Compound & Space group & Functional & Result & experimental value \\
\hline
Li6 S7 Sb2 & C2/m, no. 12 & r2SCAN meta-GGA & mean atomic volume 19.4 Å³/atom & - \\
Pd2 Rh1 Y4 & R-3m, no. 166 & r2SCAN meta-GGA & E_form -0.74 eV atom⁻¹ & - \\
Ce2 K3 Pa1 Se6 & C2/m, no. 12 & r2SCAN+rVV10 & 3p orbital population per K atom (occupied states) 6.0; potassium 3p band centre (filled states only, Fermi level at zero) -15.40 eV; 5d orbital population per Ce atom (occupied states) 1.7; 4f orbital population per Ce atom (occupied states) 1.3; cerium 4f band centre (filled states only, Fermi level at zero) -0.90 eV; 6d orbital population per Pa atom (occupied states) 2.3 & - \\
Co2 Hf1 In1 & P4/mmm, no. 123 & r2SCAN meta-GGA & interband contribution to ε2 at 0.5 eV 18; interband contribution to ε2 at 0.75 eV 8.2; interband contribution to ε2 at 1 eV 10; interband contribution to ε2 at 1.25 eV 18; interband contribution to ε2 at 1.5 eV 21; interband contribution to ε2 at 2 eV 22 & - \\
C22H26CdN4O6 & C2, no. 5 & HSE06 hybrid DFT & computed direct band gap 5.27 eV; computed electronic band gap Eg with SOC included 5.22 eV & - \\
Y4PSe3 & I4/mmm & r2SCAN meta-GGA & unscreened Drude plasma energy 4.99 eV; minimum unscreened plasma energy over polarizations 3.13 eV; energy of the lowest plasmon mode 2.20 eV; photon-energy span of the clear window above the plasmon 0.25 eV; plasmonic quality factor −ε1/ε2 at 633 nm 1.4; solar absorptivity of the opaque material 40 % & - \\
Cu1 Na2 O12 P4 & C2/c, no. 15 & r2SCAN+U & Bader volume averaged over Na sites 9.1 Å^3; Bader volume averaged over Cu sites 9.6 Å^3; Bader volume averaged over P sites 2.9 Å^3; Bader volume averaged over O sites 16.9 Å^3 & - \\
Rh1 Sc1 Zn2 & I4/mmm, no. 139 & r2SCAN meta-GGA & E_form -0.61 eV atom⁻¹ & - \\
ordered LiCd0.5Zn0.5F3 & R3, no. 146 & r2SCAN meta-GGA & Vzz(Cd) 4.49 ×10²¹ V/m²; EFG asymmetry parameter η at the Cd site 0.00; Vzz(Zn) 1.16 ×10²¹ V/m²; EFG asymmetry parameter η at the Zn site 0.00; magnitude of CQ(Zn) 3.42 MHz; highest zero-field quadrupole resonance frequency of the Zn nuclei 1.03 MHz & - \\
In1 Pt6 Sc5 & Immm, no. 71 & r2SCAN meta-GGA & average Bader charge of Sc 1.69 e; average Bader charge of Pt -1.50 e; average Bader charge of In 0.57 e & - \\
Cl6 Eu4 O1 & P63mc, no. 186 & r2SCAN+rVV10 & mean atomic volume 24.3 Å³/atom & volume 25.15 Å³/atom (diffraction) \\
PdAs4 & P21/c & r2SCAN meta-GGA & unscreened Drude plasma energy 4.06 eV; minimum unscreened plasma energy over polarizations 3.57 eV; energy of the lowest plasmon mode 18.33 eV; solar absorptivity of the opaque material 51 %; VLT (10 nm film) 30 %; width of the energy range where the principal components of Re ε differ in sign 0.00 eV & - \\